CdAl₂SeTe₃ [P1], on the lattice of ZnAl2SeTe3 | GGA-PBEsol | theoretical smallest direct gap 1.768 eV
PbSWO6 [P3] | HSE | elastic Debye temperature 241.5 K
intermetallic FeCo₂Ga [Fm3̄m], -1.5% uniaxial strain along [111] | CHGNet 0.3.0 (machine-learned potential) | volume 11.6 Å³/atom; vs experimental value: unstrained FeCo2Ga (Fm-3m): volume = 11.80 Å³/atom (diffraction)
CdAlSbSe [R3m] | PET-OMat-S (machine-learned potential) | lowest optical phonon at the zone centre (negative if imaginary) 40.79 cm⁻¹